GGA-PBEsol run on PbCdSe2 (P3m1) (remark: doubtful) finished: hole effective mass mh* harmonically averaged over directions = 0.596 m_e
GGA-PBE run on SrCaTi2O6 (I-42m, #121), ε_biax = -1.5% in the (001) plane (remark: doubtful) finished: electron band mass = 0.86 m_e
PET-MAD-S 1.6 (machine-learned potential) run on TlGeI3 (Cmcm) finished: E_form = -0.63 eV atom⁻¹
r²SCAN run on IrMoO5 (Amm2, #38) finished: density of states N(E) averaged over approximately EF ± 0.2 eV = 0.248 states/eV per atom
PET-OMat-S (machine-learned potential) run on Ti3Pt2NiGe3 (I-4m2, #119), ε_biax = +1.2% in the (001) plane finished: strain energy = 2.898 meV atom⁻¹, average in-plane stress (tensile positive) = 2.263 GPa
GGA-PBE run on Si5C3Ge2 (I-4m2, #119), at 6 GPa finished: relative volume variation = -4.113 %
SevenNet-0 (machine-learned potential) run on LiBeAs (P4/nmm, #129), +2.25% (110) biaxial strain, out-of-plane dimension fixed finished: lowest optical phonon frequency at Γ (imaginary shown as negative) = 80.32 cm^-1
GGA-PBE run on AlB2-type VB2 (P6/mmm), +1.6% uniaxial strain along [1-100], other dimensions held finished: calculated band gap Eg = 0.00 eV; vs measured: unstrained VB2 (P6/mmm): band gap 0 eV (a metal, no gap)
GGA-PBE run on BaNiBi (Pnma) finished: volume per atom = 26.9 A^3/atom
PBE+D3 run on LiTl3Ga3Bi (P4mm, #99), shear strain of +1.2% between the [110] and [001] directions (remark: doubtful) finished: density of states N(E) averaged over approximately EF ± 0.2 eV = 0.262 states/eV per atom
PET-MAD-S 1.6 (machine-learned potential) run on InAlSb2 (R3m, #160) finished: E_form = -0.24 eV atom⁻¹
r²SCAN run on InGaAl2P4 (Pm) finished: electron band mass = 0.28 m_e
r²SCAN run on K4ZnP2 (R-3m), +3% shear strain between [0001] and [1-100] finished: mean NN distance = 2.821 Å, minimum distance from Zn to its nearest neighbors = 2.194 Å, distance from zinc to the furthest atom in its first coordination sphere = 2.194 Å
GGA-PBE run on YFe4Si (P6/mmm, #191) finished: lattice parameter along the a axis = 5.105 Å, c = 7.676 Å
PET-MAD-S 1.6 (machine-learned potential) run on HfZrGeSiO8 (I-4), -0.8% uniaxial strain along [001] finished: strain energy = 0.526 meV atom⁻¹, uniaxial normal stress (compression negative) = -2.170 GPa
GGA-PBEsol run on Cu2CoSnS4 (Fmm2) finished: lattice parameter along the a axis = 7.527 Å, lattice constant b = 7.559 Å, c = 10.47 Å, ρ = 4.827 g/cm³, mean NN distance = 2.251 Å, minimum distance from Cu to its nearest neighbors = 2.256 Å; vs measured: Cu2CoSnS4 (tetragonal, I-42m): density 4.56 g/cm³ (calculated from lattice parameters, X-ray)
GGA-PBE run on ZnO (F-43m, #216), ε_biax = -1% in the (111) plane (remark: without LO-TO splitting) finished: highest-frequency Γ mode without LO–TO splitting = 370 cm^-1; vs measured: unstrained ZnO (P63mc): highest zone-centre phonon 551.7 cm⁻¹ (single crystal, 10 K, inelastic neutron scattering)
GGA-PBEsol run on TiBiCo2O6 (R3, #146) finished: ρ = 7.346 g/cm³, mean NN distance = 1.964 Å, lattice parameter along the a axis = 5.136 Å, c = 13.97 Å, ⟨dNN⟩ (Co site, 6-fold coordination) = 1.994 Å
GGA-PBEsol run on Ba2TiSnO6 (P4mm, #99) finished: volume per atom = 13.5 A^3/atom
GGA-PBEsol run on B2 CoAl finished: density of states N(E) averaged over approximately EF ± 0.2 eV = 0.424 states/eV per atom, mean magnitude of the group velocity on the Fermi surface = 3.223 10⁵ m/s, unscreened plasma energy averaged over polarisation directions = 4.006 eV, ⟨ρλ⟩ (orientational average) = 17.18 10⁻¹⁶ Ω m², basal-plane Drude plasma energy ħω_p = 4.066 eV, c-axis Drude plasma frequency = 4.076 eV
r²SCAN run on CaPbPBr (Pmm2, #25) finished: ρ = 3.834 g/cm³, mean NN distance = 2.738 Å, lattice parameter along the a axis = 4.117 Å, lattice constant b = 4.663 Å, c = 8.080 Å, ⟨dNN⟩ (Ca site, 4-fold coordination) = 2.804 Å
r²SCAN run on NbWAl10 (R-3, #148) finished: volume per atom = 15.5 A^3/atom
GGA-PBEsol run on MoWN2 (P-6m2, #187), ε_biax = +0.8% in the (10-10) plane finished: density of states N(E) averaged over approximately EF ± 0.2 eV = 0.534 states/eV per atom, strain energy = 3.082 meV atom⁻¹, average in-plane stress (tensile positive) = 6.217 GPa
SevenNet-l3i5 (machine-learned potential) run on monoclinic GaAlO3 (C2/m), +1.5% biaxial strain in the (001) plane finished: strain energy = 5.083 meV atom⁻¹, average in-plane stress (tensile positive) = 5.138 GPa